Calculated properties

Task: estimate the DFT (PBE) result for HgSiN2 in #166 (2.5 GPa) (remark: doubtful).
Answer: mean density of states in a window of roughly ±0.2 eV centred on EF 0.078 states/eV per atom

Q: What does HSE06@PBE give for MgCd2SeTe2 in #8 (+3% [010] uniaxial strain)?
A: The calculated lowest direct band-gap energy E_dir is 1.805 eV.

Task: estimate the DFT (PBE) result for a two-dimensional crystal of tantalum diselenide.
Answer: ⟨dNN⟩ 2.612 angstrom, distance between the outermost atomic planes 3.307 angstrom, unit-cell parameter a 3.503 angstrom and Se-site bond length averaged over the 3 nearest neighbours 2.612 angstrom

Task: estimate the DFT-LDA result for GaTa in Cmmm (-3% uniaxial strain along [010]).
Answer: mean density of states in a window of roughly ±0.2 eV centred on EF 0.355 states/eV per atom, mean Fermi velocity ⟨vF⟩ 5.859 10⁵ m/s and uniaxial normal stress (compression negative) -4.226 GPa

Q: What does PBE+D3(BJ) give for In3GaP4 in Pmm2 (+3% biaxial strain in the (001) plane, other dimensions held)?
A: The reciprocal of the direction-averaged inverse hole effective mass is 0.108 m₀.

Q: What does DFT (PBE) give for Ni2In-type Mn2Sn (+0.5% [1-100] uniaxial strain)?
A: The mean transverse strain ε_trans is -0.155 %.

Q: What does DFT (PBE) give for AuAgMg2 in Fm-3m?
A: The mean density of states in a window of roughly ±0.2 eV centred on EF is 0.275 states/eV per atom and the mean Fermi velocity ⟨vF⟩ is 12.61 10⁵ m/s.

Task: estimate the HSEsol result for topaz-type Al2GeO4F2.
Answer: calculated lowest direct band-gap energy E_dir 6.375 eV

Q: What does r2SCAN meta-GGA give for Nb4CN3 in P3m1 (-0.75% biaxial strain in the (0001) plane)?
A: The calculated band gap is 0.00 eV.

Q: What does r2SCAN meta-GGA give for MgCd2ZnTe4 in #6 (3 GPa)?
A: The longest Zn bond length in the first coordination shell is 2.652 angstrom and the volume change is -6.069 %.

Task: estimate the MS2 result for a two-dimensional crystal of VSSe.
Answer: electron affinity χ 5.52 eV

Task: estimate the DFT (PBE) result for InGa2AlO6 in Cm.
Answer: unit-cell parameter a 12.52 angstrom, length of lattice vector b 3.130 angstrom, cell length c 6.067 angstrom, calculated density 5.421 g/cm3, ⟨dNN⟩ 1.898 angstrom and β (conventional cell) 103.6 °

Task: estimate the PET-OMAD-S (machine-learned potential) result for GaScO3 in #161.
Answer: volume per atom 10.6 Å³/atom

Task: estimate the DFT (PBE) result for nickel.
Answer: volume per atom 10.9 Å³/atom
Experimentally, it has a volume of 10.94 Å³/atom (293 K, diffraction).

Q: What does MS2 give for PtNi3SiGe3 in #6 (under biaxial strain of +1.6% in the (001) plane, other dimensions fixed)?
A: The mean density of states in a window of roughly ±0.2 eV centred on EF is 0.300 states/eV per atom.

Q: What does DFT (PBEsol) give for TaNbAsP in Imm2 (-1.5% biaxial strain in the (010) plane)?
A: The longest P bond length in the first coordination shell is 2.539 angstrom and the ε⊥ (normal to the (010) plane) is 1.481 %.